{"compound": "cubic Mn16 Rh7 V6", "space_group": "No. 225", "method": "PBE", "magnetic moment [μ_B/atom]": 1.31}
{"compound": "BaSrRuSnO6", "space_group": "I-4", "method": "PBEsol", "magnetic moment [μ_B/atom]": 0.20}
{"compound": "Br2 Fe1", "system": "atomically thin sheet, both in-plane lattice constants changed by +3%", "method": "r²SCAN", "magnetic moment [μ_B/atom]": 1.33}
{"compound": "monoclinic Cr1 K1 O8 Sn3", "space_group": "No. 8", "method": "r²SCAN", "magnetic moment [μ_B/atom]": 0.23}
{"compound": "rhombohedral Br3 Fe1", "space_group": "No. 148", "system": "(0001) in-plane biaxial strain of +2.4%, no out-of-plane cell relaxation", "method": "HSE03", "magnetic moment [μ_B/atom]": 0.00}
{"compound": "Fe4GeSi3", "space_group": "R3", "method": "AM05", "magnetic moment [μ_B/atom]": 0.05}
{"compound": "hexagonal B2 Co8 La1 Y1", "space_group": "No. 191", "method": "PBE", "magnetic moment [μ_B/atom]": 0.59}
{"compound": "tetragonal Li1 Mg6 Mn1 O8", "space_group": "No. 123", "method": "HSE06", "magnetic moment [μ_B/atom]": 0.25}
{"compound": "orthorhombic Fe1 H2 Mn1 O4", "space_group": "No. 26", "system": "at p = 2 GPa", "method": "r²SCAN", "magnetic moment [μ_B/atom]": 0.12}
{"compound": "cubic Cu1 Fe1 Ir4 Se8", "space_group": "No. 216", "method": "PBE", "remark": "not the ground state", "magnetic moment [μ_B/atom]": 0.29}
{"compound": "cubic Fe2 O4 Rh1", "space_group": "No. 227", "method": "r²SCAN", "magnetic moment [μ_B/atom]": 1.40}
{"compound": "NaCl-type HoAs", "system": "(110) plane strained biaxially by +1.5%", "method": "PBE", "remark": "not the ground state", "magnetic moment [μ_B/atom]": 1.92}
{"compound": "MoFe", "space_group": "Cmme", "system": "+1% uniaxial strain along [100]", "method": "PBE", "magnetic moment [μ_B/atom]": 1.05}
{"compound": "hexagonal P1 Ti1", "space_group": "No. 194", "method": "LDA (VWN)", "magnetic moment [μ_B/atom]": 0.00}
{"compound": "tetragonal Au1 Bi2 Cu1 Fe2", "space_group": "No. 115", "method": "LDA", "magnetic moment [μ_B/atom]": 0.82}
{"compound": "tetragonal Co2 Fe1 Ni1", "space_group": "No. 123", "system": "uniaxial strain ∥ [100]: +2%", "method": "MS2", "magnetic moment [μ_B/atom]": 1.66}
{"compound": "trigonal Se2 Te2 V1 W1", "space_group": "No. 156", "system": "in the unit cell of WMoSe2Te2", "method": "PBEsol", "magnetic moment [μ_B/atom]": 0.14}
{"compound": "orthorhombic Cu1 Li4 Ni1 O4", "space_group": "No. 41", "method": "PBE+U", "magnetic moment [μ_B/atom]": 0.30}
{"compound": "Gd2CoGe2", "space_group": "C2/m", "method": "PBE+U", "magnetic moment [μ_B/atom]": 2.87}
{"compound": "CrNbCSi", "space_group": "R3m", "method": "WC", "magnetic moment [μ_B/atom]": 0.06}
{"compound": "tetragonal C2 Sc3 Tl2 V3", "space_group": "No. 115", "system": "(110) plane strained biaxially by -1%", "method": "LDA", "magnetic moment [μ_B/atom]": 0.26}
{"compound": "tetragonal Co3 Fe2 Pt3", "space_group": "No. 99", "method": "PBE", "magnetic moment [μ_B/atom]": 1.43}
{"compound": "cubic Gd1 La1 Pt4", "space_group": "No. 216", "method": "PBEsol", "magnetic moment [μ_B/atom]": 1.17}
{"compound": "tetragonal Co3 Mn1", "space_group": "No. 123", "experiment": "Co0.75Mn0.25 (alloy, Fm-3m): saturation moment per atom = 0.5 μB (magnetisation)", "method": "PBEsol", "magnetic moment [μ_B/atom]": 2.03}
{"compound": "tetragonal Al2 Fe1 La1 O6", "space_group": "No. 121", "method": "LDA", "remark": "not the ground state", "magnetic moment [μ_B/atom]": 0.50}
{"compound": "CrNbAs2Cl2", "space_group": "P2/m", "method": "LDA", "magnetic moment [μ_B/atom]": 0.00}
{"compound": "rhombohedral Bi1 Fe2 O6 Ru1", "space_group": "No. 146", "system": "at p = 3 GPa", "method": "PBEsol", "magnetic moment [μ_B/atom]": 0.10}
{"compound": "monoclinic F12 Fe3 Rb2 Zr1", "space_group": "No. 12", "method": "r²SCAN", "magnetic moment [μ_B/atom]": 0.22}
{"compound": "antiperovskite Fe4N", "experiment": "saturation moment per atom = 1.78 μB", "method": "PBE", "magnetic moment [μ_B/atom]": 2.00}
{"compound": "Ba2Y2Ni4O11", "space_group": "Cmmm", "method": "PBE+U", "magnetic moment [μ_B/atom]": 0.21}
{"compound": "monoclinic Au1 Cr1 O2", "space_group": "No. 12", "method": "LDA (VWN)+U", "magnetic moment [μ_B/atom]": 0.00}
{"compound": "CaCu5-type YCo5", "experiment": "saturation moment per atom = 1.37 μB (CaCu5 type, 1.4 K)", "method": "LDA", "magnetic moment [μ_B/atom]": 1.09}